First-principles data

formula	space group	case	theory	calculated bandgap [eV]	experiment
tetragonal Ti₂Ba₃S₇	I4/mmm, tetragonal	-	HSE06 hybrid DFT	0.57	-
orthorhombic AlCo₂Si	Immm, orthorhombic	-	HSE12s	0.00	-
monoclinic SnCaBa₂SeS₃	Pm, monoclinic	-	HSE06 hybrid DFT	2.24	-
GaTeI	P-1	-	HSE06+D3(BJ)	1.53	-
cubic MgTe	F4̄3m, cubic	(001) biaxial strain, ε = +0.8%	r2SCAN meta-GGA	3.04	unstrained MgTe (F-43m): band gap = 3.6 eV
cubic ordered Al₀.₇₅In₀.₂₅Te	Pm3̄m, cubic	-	r2SCAN meta-GGA	0.00	-
A15 V3Ir	Pm-3n	+1.5% shear strain between [001] and [110]	HSE06 hybrid DFT	0.00	unstrained V3Ir (A15, Pm-3n): band gap = 0 eV (a metal, no gap)
SrCa5O6	C2/m	-1.5% biaxial strain in the (001) plane	DFT (PBEsol)	3.42	-
rhombohedral ordered In₁.₅Ga₀.₅O₃	R3, rhombohedral	-	DFT-LDA	1.37	-
tetragonal Ru₂La₂GeSi	P4mm, tetragonal	-	optB88-vdW	0.00	-
orthorhombic Hg₃LaSi	Fmm2, orthorhombic	-	HSE06 hybrid DFT	0.00	-
monoclinic Bi₂Te₂O₇	C2/m, monoclinic	+2% [100] uniaxial strain	r2SCAN meta-GGA	3.06	-
monoclinic Ni₃CoLa₄Ca₂	Cm, monoclinic	-	DFT-LDA	0.00	-
rhombohedral Al₂Ga₃P₂Sb₃	R3m, rhombohedral	(0001) biaxial strain, ε = +0.5%	DFT (PBEsol)	0.19	-
cubic LiRb₂SbCl₆	Fm3̄m, cubic	constrained to the Rb₂LiAlCl₆ lattice	GW (G0W0 from r2SCAN)	4.63	-
orthorhombic Ta₂AlScO₈	Imm2, orthorhombic	-	CAM-B3LYP	7.59	-
orthorhombic CuRhZr₄	Cmmm, orthorhombic	constrained to the Ti₄RhCu lattice	HSE03+SOC	0.00	-
monoclinic AlScB₂N₄	Pm, monoclinic	-	evGW@r2SCAN	4.17	-
orthorhombic In₂NSb	Pmc2₁, orthorhombic	-	DFT (PBEsol)	0.00	-
Li3ScBi2	P-3m1	-	PBEsol+SOC	0.00	-
β-ErH₂	Fm3̄m, cubic	(110) biaxial strain, ε∥ = +2%, ε⊥ = 0	r2SCAN meta-GGA	0.00	-
monoclinic RbPI₆	C2/m, monoclinic	-	HSE12	0.00	-
monoclinic Sc₂Sr₂O₅	C2/m, monoclinic	at a pressure of 10 GPa	evGW0@r2SCAN	5.41	-
cubic InRu₂Hf	Fm3̄m, cubic	-	r2SCAN meta-GGA	0.00	-